First-principles data

L12 trinickel aluminide was studied in SevenNet-l3i5 (machine-learned potential) (remark: without LO-TO splitting), where its highest zone-center phonon equals 319 cm⁻¹.

Al4AsP3 in Pmm2 was studied in HSE06, where its volume equals 21.1 Å³ per atom.

Within r2SCAN, Sc3Se2Te2 in C2/m, no. 12 is found to have a density of 4.987 g/cm³, a mean distance to the nearest neighbour of 2.745 Å, a lattice constant a of 13.66 Å, a lattice constant b of 4.038 Å, a lattice constant c of 6.849 Å and a β of the conventional cell of 105.1 °.

Within LDA, Mn2FeNi in Pmm2 (at 4 GPa) (remark: without LO-TO splitting) is found to have a highest zone-center phonon of 353 cm⁻¹.

Within HSE06, the potassium strontium tin telluride K2SrSnTe4 in I-42m, no. 121 is found to have a calculated band gap of 1.74 eV.

the cesium sodium phosphide Cs3Na3P2 in R-3m, no. 166 was studied in PBEsol, where its electron effective mass equals 0.15 electron masses.

Within HSE06, InAl2NAs2 in Imm2, no. 44 ((100)-plane biaxial strain: -1.5%) is found to have a volume of 19.2 Å³ per atom.

Within PET-OMat-S+D3(BJ) (machine-learned potential), Li4CaAs2 in R-3m is found to have a volume of 16.8 Å³ per atom.

Within PET-OMAD-S+D3(BJ) (machine-learned potential), γ-H4NBr (uniaxial [100] strain of +0.75%) is found to have a volume of 10.3 Å³ per atom. In experiments on unstrained H4NBr (P4/nmm), the volume is 11.70 Å³/atom (diffraction).

the zirconium titanium antimonide ZrTiSb2 in R-3m, no. 166 was studied in HSE06, where its density of states within about 0.2 eV of the Fermi level equals 0.696 states/eV per atom and its mean Fermi velocity equals 4.204 10⁵ m/s.

Within PET-OMAD-S+D3(BJ) (machine-learned potential), the scandium bismuth selenide ScBiSe3 in P21/m, no. 11 is found to have a shear modulus (Hill average) of 21.24 GPa, a Young's modulus (Hill average) of 54.93 GPa, a Poisson's ratio (Hill average) of 0.293, a longitudinal speed of sound in a polycrystal of 3.343 km/s, a transverse speed of sound in a polycrystal of 1.809 km/s and an elastic Debye temperature of 205.2 K.

the strontium magnesium lead sulfide Sr2MgPbS4 in P2/m, no. 10 was studied in mBEEF, where its calculated band gap equals 2.69 eV.

the rubidium lithium arsenide RbLi2As in Fm-3m, no. 225 was studied in SevenNet-l3i5 (machine-learned potential), where its volume equals 22.8 Å³ per atom.

Within LDA, Sr2AsCl in R-3m, no. 166 (remark: doubtful) is found to have a mean electronic relative permittivity of 6.566 and a long-wavelength refractive index (mean over directions) of 2.562.

Mo3HfS7Te in P3m1 was studied in r2SCAN+D3(BJ) (remark: without LO-TO splitting), where its highest zone-center phonon equals 449 cm⁻¹.

CdTl4Sb4Se in R3m, no. 160 was studied in r2SCAN, where its lowest optical phonon at the zone centre (negative if imaginary) equals 18.27 cm⁻¹.

the scandium indium gallium nitride ScIn3GaN5 in R3m, no. 160 ((0001)-plane biaxial strain: -1.5%) was studied in HSE06, where its calculated smallest direct gap equals 1.479 eV, its energy relative to the unstrained cell equals 6.384 meV/atom and its mean in-plane stress, positive in tension equals -4.814 GPa.

Within HSE06, Cd3Ga3Sb3SeS2 in Cm is found to have a calculated band gap of 0.90 eV.

Sc3Zn2In in P4/mmm was studied in r2SCAN+SOC, where its density of states within about 0.2 eV of the Fermi level equals 0.678 states/eV per atom.

In6As5N in P31m, no. 157 ((10-10)-plane biaxial strain: +1%) was studied in r2SCAN, where its volume equals 26.1 Å³ per atom.

the lithium sodium tantalum oxide Li2NaTa3O9 in P-3m1, no. 164 was studied in r2SCAN, where its density equals 6.533 g/cm³, its mean distance to the nearest neighbour equals 2.038 Å, its lattice constant a equals 5.541 Å, its lattice constant c equals 6.919 Å and its mean distance from the Li site to its 12 nearest neighbours equals 2.750 Å.

Ta2SiB in P63/mmc was studied in r2SCAN, where its density equals 11.66 g/cm³, its mean distance to the nearest neighbour equals 2.355 Å, its lattice constant a equals 3.264 Å, its lattice constant c equals 12.38 Å and its mean distance from the Si site to its 12 nearest neighbours equals 2.950 Å.

LaSi2Sb in P4/mmm was studied in HSE06 (remark: doubtful), where its density of states within about 0.4 eV of the Fermi level equals 0.523 states/eV per atom.

CuGaSeTe in Cc, no. 9 was studied in PBEsol, where its lattice constant a equals 8.169 Å, its lattice constant b equals 8.169 Å, its lattice constant c equals 7.024 Å, its density equals 5.878 g/cm³, its mean distance to the nearest neighbour equals 2.440 Å and its β of the conventional cell equals 125.0 °.

La2Ir2Ni intermetallic in Immm, no. 71 ((001)-plane biaxial strain: +1.5%) was studied in r2SCAN+rVV10, where its calculated band gap equals 0.00 eV.

Within revTPSS, Ti2MnRu in Fm-3m is found to have a volume of 13.5 Å³ per atom.

the tantalum tungsten nitride TaW2N3 in R32, no. 155 was studied in PBEsol, where its longitudinal speed of sound in a polycrystal equals 6.471 km/s, its transverse speed of sound in a polycrystal equals 3.592 km/s and its elastic Debye temperature equals 548.5 K.

Within r2SCAN+D3(BJ), dehydroxylated pyrophyllite (Al2Si4O11) ((001)-plane biaxial strain: +1.5%) is found to have a lowest optical phonon at the zone centre (negative if imaginary) of 94.00 cm⁻¹.

the calcium zirconium selenide Ca6ZrSe8 in Fm-3m, no. 225 was studied in revTPSS, where its calculated band gap equals 1.75 eV.

Within HSEsol, the zirconium titanium silicide ZrTi3Si4 in Pm, no. 6 is found to have a calculated band gap of 0.00 eV.

GeSi2 in I41/amd (at 0.5 GPa) was studied in vdW-DF-C09, where its calculated smallest direct gap equals 0.417 eV.

Within r2SCAN, Pb2Sn2Se2TeS in Cm, no. 8 is found to have a volume of 29.3 Å³ per atom.